Simulation summary

| Crystal | Space group | Case | Method | Theoretical band gap Eg [eV] | lab value |
|---|---|---|---|---|---|
| NbWGe2Si2 | Cm | - | revPBE | 0.00 | - |
| β-quartz silica | - | [1-100] axis strained uniaxially by -4.5% | HSE06@PBE | 7.38 | unstrained SiO2 (amorphous, fused silica): band gap 9.0 eV (298 K) |
| C14 HfFe2 | P63/mmc | - | LDA | 0.00 | - |
| WMoS3Te | P3m1 | -0.8% biaxial strain in the (0001) plane | PBE+D3(BJ) | 0.19 | - |
| CaZnO2 | P3m1 | - | GW (G0W0@PBE) | 2.84 | - |
| CsAu3SbCl | P3m1 | - | HSE06@PBE | 1.13 | - |
| KNa2PS4 | I-42m | - | PBEsol | 2.45 | - |
| HfSnS4 | P3m1 | (0001)-plane biaxial strain: +2%, cell clamped out of plane | PBE0 | 2.56 | - |
| CoNi | P63/mmc | cell parameters taken from CoCu | BLYP | 0.00 | - |
| beta-Y2Si2O7 | C2/m | +1.5% uniaxial strain along [010], other dimensions held | AM05 | 4.82 | - |
| Na2TaNO6 | R32 | cell parameters taken from Na2VNO6 | PBEsol | 1.04 | - |
| manganese telluride | P63/mmc | P = 2 GPa | PBEsol | 0.00 | MnTe (P63/mmc): band gap 1.3 eV (roughly, an indirect gap, at liquid-helium temperature, on a bulk sample) |